Calculated properties

compound	space group	system	lab value	functional	remark	E$_{form}$ [eV/atom]
cubic H6 K2 Mn1	Fm$\bar{3}$m, no. 225	-	-	PBEsol	-	-0.11
PtCo2Cu2Al5	C2/m	-	-	PBEsol	-	-0.50
Tl4ZnHgSn2S8	P2	-	-	HSE06	-	-0.44
Ta$_{3}$Pt	Pm$\bar{3}$n	-	-	HSE06	-	-0.51
RhSnTe	P21/c	-	-	HSE06	doubtful: it includes the strain energy of another functional's geometry	-0.68
CaAuInGa	C2/m	-	-	r2SCAN+D4	doubtful: it includes the strain energy of another functional's geometry	-0.62
TiIr$_{8}$	I4/mmm	-	-	LDA	doubtful: it includes the strain energy of another functional's geometry	-0.26
YSc2ZrSb2	I4mm	-	-	r2SCAN	-	-0.86
MoIr6Ga	P4/mmm	-	-	OFR2	-	-0.28
FePt$_{4}$Pd$_{4}$	I4/mmm	-	-	MS1	doubtful: it includes the strain energy of another functional's geometry	-0.14
BaSnS3	Pnma	-	-	r2SCAN+D3(BJ)	-	-1.45
V$_{3}$Ni$_{2}$	I4/mmm	-	-	rMS-RPBEl	doubtful: it includes the strain energy of another functional's geometry	-0.18
Ca2FeO3Br	P4/nmm	sheet, 1 layer	-	r2SCAN+rVV10	not the ground state	-2.55
NiTi	Pnma	-	NiTi (phase not stated): formation enthalpy = -67.8 kJ/mol (298 K)	r2SCAN	-	-0.41
Li$_{2}$CaY$_{3}$S$_{6}$	C2/m	-	-	PBEsol	-	-2.01
MgHgS$_{2}$	Pna2$_{1}$	-	-	AM05	doubtful: it includes the strain energy of another functional's geometry	-0.79
Ti2RuAu	P4/mmm	-	-	BEEF-vdW	doubtful: it includes the strain energy of another functional's geometry	-0.47
Sn$_{2}$Te$_{3}$	R$\bar{3}$m	-	-	PET-OMAD-S (machine-learned potential)	doubtful: it includes the strain energy of another functional's geometry	-0.21
Ta$_{3}$W$_{4}$Cr	P4/mmm	-	-	HSE06	doubtful: it includes the strain energy of another functional's geometry	0.09
VIrGa	P$\bar{6}$2m	-	-	PET-OMat-S (machine-learned potential)	-	-0.45
barium metavanadate (BaV$_{2}$O$_{6}$)	C222	-	formation enthalpy = -2280 kJ/mol (298 K, thermochemical tables)	r2SCAN	-	-2.87
Ga$_{4}$AlAsSb$_{4}$	Cm	-	-	PET-OMat-S+D3(BJ) (machine-learned potential)	-	-0.12
SrMgPd$_{2}$Ga	I$\bar{4}$m2	-	-	PET-OMat-S (machine-learned potential)	-	-0.65
ScPd2Zn3	P6/mmm	-	-	HSE06	-	-0.66